Lattice constant a: calculated and measured

A15 Zr3Sn (Pm-3n). Calculations give 5.57 Å with DFT-PBEsol and 5.635 Å with DFT-r2SCAN. In the lab it is 5.63 Å (diffraction), 5.634 Å (beta-W type, Guinier X-ray diffraction) and 5.65 Å (A15, rapidly quenched).

Heusler MnNi2Ge. Calculations give 5.715 Å with DFT-PBEsol and 5.807 Å with DFT-PBE. Experiment gives 5.822 Å (L2_1 Heusler, cubic, 300 K, x-ray diffraction).

β-Na2S2 (P63/mmc). Calculations give 4.367 Å with DFT (LDA), 4.443 Å with DFT-r2SCAN and 4.477 Å with PBE0. Measurements give 4.494 Å (X-ray rotation and powder photographs).

EuCrO4 (I41/amd). Calculations give 7.293 Å with DFT-PBEsol. In the lab it is 7.223 Å (diffraction).

YPdTl (P-62m). Calculations give 7.735 Å with DFT-r2SCAN. Experiment gives 7.748 Å (diffraction).

Ir2P (Fm-3m). Calculations give 5.557 Å with DFT-r2SCAN, 5.59 Å with DFT-PBE and 5.533 Å with DFT-PBEsol. Measurements give 5.54 Å (anti-fluorite, 298 K).

K2MnF4 (I4/mmm). Calculations give 4.164 Å with DFT-r2SCAN, 4.226 Å with DFT-PBE and 4.158 Å with DFT-PBEsol. Experiment gives 4.19 Å (K2NiF4 type, tetragonal, X-ray powder diffraction) and 4.174 Å (K2NiF4 type).

Li3BN2 (I41/amd). Calculations give 6.568 Å with DFT-PBEsol. In the lab it is 6.6 Å (powder XRD).

ScAuSi (P-6m2). Calculations give 4.255 Å with DFT-PBE and 4.223 Å with DFT-r2SCAN. Measurements give 4.212 Å (single crystal, single-crystal diffractometry).

TiFeCoSn (F-43m). Calculations give 5.985 Å with DFT-PBEsol. Measurements give 6.069 Å (polycrystal, 295 K, powder XRD).

aktashite (Cu6Hg3As4S12). Calculations give 13.95 Å with DFT-PBE and 13.63 Å with DFT-PBEsol. Measurements give 13.73 Å (aktashite) and 13.75 Å (diffraction).

langasite-type Ca3Ga3TaSi2O14. Calculations give 7.982 Å with DFT (LDA), 8.129 Å with PBE0 and 8.132 Å with DFT-HSE06. Measurements give 8.098 Å (single crystal, 100 K, single-crystal X-ray diffraction), 8.108 Å (single crystal, 293 K, single-crystal X-ray diffraction), 8.107 Å (single crystal, single-crystal X-ray diffraction) and 8.112 Å (diffraction).